First-principles data

Crystal	Symmetry	Case	Method	Remark	Result	observed
CrCoP	Pnma	-	DFT-PBEsol	-	density of electronic states g(E) within roughly 0.4 eV on either side of the Fermi level 0.996 states/eV per atom; spin polarisation of the electronic states near the Fermi level 27.47 %; maximum site-projected spin moment 1.376 μB	-
NbMoS2Se2	-	2D sheet	GFN1-xTB (tight binding)	-	calculated bandgap 0.00 eV	-
cubic Mn6AlGaC2	Fm-3m, No. 225	+1.6% strain applied along the [111] axis	DFT-PBE	-	cell volume per atom 11.2 Å^3/atom	-
monoclinic InB2AsBi2	Cm, No. 8	-	DFT-PBEsol	doubtful: it includes the strain energy of another functional's geometry	formation energy per atom 0.51 eV per atom	-
orthorhombic Sn2GeSiO8	Cmmm, No. 65	-	DFT-PBE	-	directionally averaged hole effective mass (harmonic mean) 1.457 m₀; G_VRH 110.1 GPa; VRH-averaged elastic modulus E 279.9 GPa; νH 0.272; polycrystalline longitudinal elastic wave velocity vl 7.622 km s⁻¹	-
monoclinic potassium dithioferrate	C2/c, No. 15	-	PET-OMat-S (machine-learned potential)	-	formation energy per atom -0.78 eV per atom	-
trigonal magnesium germanium nitride	P3m1, No. 156	at a pressure of 8 GPa	DFT-PBEsol	-	cell volume per atom 11.4 Å^3/atom	-
K2NiF4-type Sr2MnO4	-	-	DFT-PBEsol	not the ground state	cell volume per atom 12.6 Å^3/atom	volume = 12.80 Å³/atom (diffraction)
CuAu-I ordered InGaAs2	P-4m2, No. 115	-	DFT-r2SCAN	-	G_VRH 36.16 GPa; VRH-averaged elastic modulus E 91.28 GPa; relative total energy (P3m1 phase taken as zero) -19.87 meV per atom; νH 0.262; empirically predicted hardness HV 5.460 GPa	-
cubic HfNi2	Fd-3m, No. 227	in the unit cell of HfZn2	DFT-PBEsol	-	density of electronic states g(E) within roughly 0.2 eV on either side of the Fermi level 0.658 states/eV per atom; maximum site-projected spin moment 0.000 μB	-
monoclinic yttrium tantalate	P21, No. 4	(001) plane strained biaxially by +2.4%	DFT-PBE	-	electron band mass 1.43 m₀	-
cubic MnRhNiGe	F-43m, No. 216	in the unit cell of MnRhNiSn	DFT-PBE	-	density of electronic states g(E) within roughly 0.2 eV on either side of the Fermi level 0.919 states/eV per atom; mean Fermi velocity ⟨vF⟩ 3.252 10⁵ m/s; spin polarisation of the electronic states near the Fermi level -35.32 %; maximum site-projected spin moment 3.624 μB	-